| formula | space group | lab value | functional | result |
|---|---|---|---|---|
| skutterudite P12PrRu4 | - | - | vdW-DF-cx | second-order elastic constant C33 313 GPa; second-order elastic constant C44 104 GPa; second-order elastic constant C66 104 GPa |
| cubic FeS2 | - | C44 109.4 GPa (cubic, single crystal) | rev-vdW-DF2 | second-order elastic constant C33 415 GPa; second-order elastic constant C44 116 GPa; second-order elastic constant C66 116 GPa |
| beta-GaS | P63/mmc | C33 36 GPa (295 K, ultrasound), C44 8 GPa (295 K, ultrasound) | DFT (r2SCAN) | second-order elastic constant C33 13.3 GPa; second-order elastic constant C44 5.3 GPa |
| RhSb3 | Im-3 | - | vdW-DF-cx | second-order elastic constant C33 189 GPa; second-order elastic constant C44 47.3 GPa; second-order elastic constant C66 47.3 GPa |
| C14 Cr2Ti | P6_3/mmc, #194 | - | vdW-DF3-opt2 | second-order elastic constant C33 301 GPa; second-order elastic constant C44 54.8 GPa; second-order elastic constant C66 87.2 GPa |
| FeAl2O4 | Fd-3m | - | DFT (r2SCAN) | second-order elastic constant C33 280 GPa |
| Zr2SnC MAX phase | P63/mmc | - | SCAN | second-order elastic constant C33 255 GPa; second-order elastic constant C44 98.3 GPa; second-order elastic constant C66 86.2 GPa |
| cubic Sc2O3 | Ia-3 | - | r²SCAN+D4 | second-order elastic constant C33 291 GPa; second-order elastic constant C44 93.9 GPa; second-order elastic constant C66 93.9 GPa |
| langasite-type Ca3Ga3O14Si2Ta | - | C33 227.3 GPa (296 K, at constant electric field), C44 41.7 GPa (296 K, at constant electric field), C66 38.3 GPa (4.2 K, ultrasonic pulse-echo) | r²SCAN0 | second-order elastic constant C33 242 GPa; second-order elastic constant C44 35.9 GPa; second-order elastic constant C66 43.9 GPa |
| triclinic CuO4W | - | - | PBE+D3 | second-order elastic constant C33 175 GPa; second-order elastic constant C44 70.0 GPa; second-order elastic constant C66 68.9 GPa |
| MnV2O4 | Fd-3m | - | optB88-vdW | second-order elastic constant C33 204 GPa; second-order elastic constant C44 42.4 GPa; second-order elastic constant C66 42.4 GPa |
| hcp Tb | P6_3/mmc, #194 | C33 74.39 GPa (α, close-packed hexagonal, single crystal, 300 K), C44 21.8 GPa (single crystal) | vdW-DF2 | second-order elastic constant C33 78.0 GPa; second-order elastic constant C44 19.7 GPa; second-order elastic constant C66 22.2 GPa |
| Mg10Si3O14(OH)4 | Pnn2 | - | optB88-vdW | second-order elastic constant C33 272 GPa; second-order elastic constant C44 86.6 GPa; second-order elastic constant C66 85.8 GPa |
| hexagonal ReB2 | P63/mmc | C33 1023 GPa (hexagonal ReB2 type, 295 K, resonant ultrasound spectroscopy), C44 269 GPa (hexagonal ReB2 type, 295 K, resonant ultrasound spectroscopy), C66 241 GPa (hexagonal ReB2 type, 295 K, resonant ultrasound spectroscopy) | optB88-vdW | second-order elastic constant C33 990 GPa; second-order elastic constant C44 247 GPa; second-order elastic constant C66 238 GPa |
| CaZn2 | Imma, #74 | - | rev-vdW-DF2 | second-order elastic constant C33 70.6 GPa; second-order elastic constant C44 22.2 GPa; second-order elastic constant C66 16.4 GPa |
| hexagonal close-packed Tm | - | C33 81.5 GPa (ultrasonic velocities at room temperature), C44 28.2 GPa (ultrasonic velocities at room temperature) | AM05 | second-order elastic constant C33 96.3 GPa; second-order elastic constant C44 31.5 GPa; second-order elastic constant C66 32.2 GPa |